Calculated properties

compound & symmetry & method & mean atomic volume [Å³ per atom] & observed \\
\hline
Rh2MnGa & Fm-3m & r²SCAN & 13.7 & - \\
As4 Hg1 & P212121 & r²SCAN & 25.8 & - \\
Ca1 Li2 O1 & P3m1 & r²SCAN & 18.8 & - \\
Al2 C2 Mg3 S2 & P-3m1 & r2SCAN+rVV10 & 13.9 & - \\
CrTiNbO6 & P312 & r²SCAN & 10.4 & - \\
Ta6InSb & Pm-3 & PBEsol & 18.1 & - \\
V2SnC MAX phase & - & r²SCAN & 13.5 & - \\
Be2 C1 N4 Si3 & Cmc21 & HSE06 & 8.7 & - \\
Tm2GaSi3 & Imm2 & r²SCAN & 18.8 & - \\
Be2 Mg1 O8 V2 & P-3 & r²SCAN & 11.1 & - \\
Ir1 La2 O6 Rh1 & C2/m & r²SCAN & 12.4 & - \\
Fe1 Ga2 In1 & P21/c & r2SCAN+rVV10 & 17.0 & - \\
NbOF & P63mc & r2SCAN+rVV10 & 12.1 & - \\
S14 Te12 W7 & P3 & r2SCAN+rVV10 & 25.3 & - \\
chromium niobate & C2/m & r2SCAN+U & 12.5 & - \\
Cu1 Li1 Sn2 Te3 & R3m & HSE06 & 27.4 & - \\
O6 Rh2 W1 & Pbcn & r2SCAN+U & 10.6 & - \\
Cu3 K5 O4 & P21 & r2SCAN+U & 20.4 & - \\
Ba1 Sn2 & P-3m1 & HSEsol & 34.4 & volume = 34.65 Å³/atom (293 K, diffraction) \\
Al10 C10 Ca4 Mg1 & C2/m & r2SCANh & 12.6 & - \\
Hg3 S6 Ta1 W2 & Amm2 & r2SCAN+rVV10 & 20.3 & - \\
Cs6TaVTe8 & Pmn21 & r2SCAN+rVV10 & 44.9 & - \\
Al2 Ga3 In1 & P4/mmm & PBEsol & 18.4 & - \\
Ag1 O6 Sc1 Si2 & C2/c & r²SCAN & 11.7 & - \\
Al2 Br4 Cl2 F4 H14 Mg2 O14 Zn5 & P-1 & r2SCAN+rVV10 & 12.4 & - \\
Br3 Ca3 Sn1 & Pm-3m & r²SCAN & 32.8 & - \\
In1 N3 Y3 & P4/mmm & r²SCAN & 16.3 & - \\
beryllium chloride & P213 & PBE0 & 20.6 & BeCl2 (Ibam): volume = 22.58 Å³/atom (diffraction) \\
MoSi2 & P63/mmc & r2SCAN+D4 & 15.3 & MoSi2 (I4/mmm): volume = 13.42 Å³/atom (diffraction) \\
Cs12 Cu5 O24 V6 & P-1 & r2SCAN+U & 22.3 & - \\
La1 O1 Zn1 & R-3m & r²SCAN & 20.3 & - \\
Ni1 O6 Pr1 Sb1 & P312 & r²SCAN & 12.8 & - \\